Calculated properties

formula  symmetry  system  theory  remark  result  measured
Li4PbN2  I41/amd  -  HSEsol  doubtful: the step to a band edge, which was taken from another method's bands, may not hold here  computed smallest direct gap 0.692 eV  -
InGaN2  P3m1  +2% equibiaxial strain in (10-10), other strain components zero  PET-OMat-S (machine-learned potential)  without LO-TO splitting  top optical phonon 585 cm-1  -
thortveitite (scandium pyrosilicate)  C2/m  -  PET-MAD-S 1.6 (machine-learned potential)  -  volume 11.5 Å³/atom  volume 11.47 Å³/atom (diffraction)
InScSe3  P63/mmc  -  DFT (LDA)  without LO-TO splitting  top optical phonon 322 cm-1  -
CuAl3  P4/mmm  -  r2SCAN+D4  -  volume 14.4 Å³/atom  -
GeSiO4  P21/c  -  GW (G0W0@PBE)  -  computed band gap 5.02 eV  -
Se  P3121  -1% biaxial strain in the (0001) plane  vdW-DF2  -  energy relative to the unstrained cell 0.507 meV/atom; mean in-plane stress, positive in tension -0.267 GPa  -
cubic calcium metastannate  -  -  DFT-PBE  -  computed smallest direct gap 2.793 eV  -
stannic sulfide (SnS2)  P63/mmc  -  RPBE  doubtful  density of states within about 0.2 eV of the Fermi level 0.124 states/eV per atom  -
Ag2Cd  I4/mmm  biaxial ε∥ = +0.75%, (001) plane  PET-OMAD-S (machine-learned potential)  -  lowest optical phonon at the zone centre (negative if imaginary) 124.5 cm⁻¹  -
Al3InN4  Pm-3m  at 9 GPa  HSE06@PBE  -  computed band gap 3.54 eV  -
SbGaNAs  R3m  -  r2SCAN+D3(BJ)  doubtful: it includes the strain energy of another functional's geometry  energy of formation 0.16 eV/atom  -